First-principles data

Q: What does GFN1-xTB (tight binding) give for Ge7Si (P-4m2) (-1% [100] uniaxial strain) (remark: doubtful: the gap is so narrow that the bands may be crossed or inverted)?
A: The calculated direct gap Eg,dir is 0.021 eV.

Q: What does r2SCAN give for Mg3Be2Se2Te3 (Imm2)?
A: The calculated direct gap Eg,dir is 2.596 eV.

Q: What does HSEsol give for Al2B2N3As (Imm2)?
A: The calculated direct gap Eg,dir is 2.042 eV.

Q: What does HSE06 give for LiNCO (R3m)?
A: The calculated direct gap Eg,dir is 6.497 eV.

Q: What does r2SCAN0 give for B4PAsSb2 (Amm2)?
A: The calculated direct gap Eg,dir is 2.049 eV.

Task: estimate the HSE06 result for W2Mo2Se3Te5 (Cm) (at 2 GPa).
Answer: calculated direct gap Eg,dir 1.376 eV

Task: estimate the HSE06+D3 result for AlIn3Br12 (C2) (+0.8% biaxial strain parallel to (100)).
Answer: calculated direct gap Eg,dir 3.981 eV, strain energy 0.540 meV per atom and average in-plane stress (tensile positive) 0.416 GPa

Q: What does r2SCAN+D3(BJ)-ATM give for C6H6Br2N2O (P-1)?
A: The calculated direct gap Eg,dir is 2.970 eV.

Q: What does LDA give for C20H17N3O3 (P1) (4 GPa)?
A: The calculated direct gap Eg,dir is 2.850 eV.

Q: What does LDA give for GeSiO3 (P2/c)?
A: The calculated direct gap Eg,dir is 3.300 eV.

Q: What does HSE06 give for CuCd2InSe4 (Cm)?
A: The calculated direct gap Eg,dir is 0.685 eV.
In experiments on CuCd2InSe4 (alloy, F-43m), the band gap is 1.05 eV.

Task: estimate the r2SCANh result for Pb4CdS2Se3 (R3m).
Answer: calculated direct gap Eg,dir 1.087 eV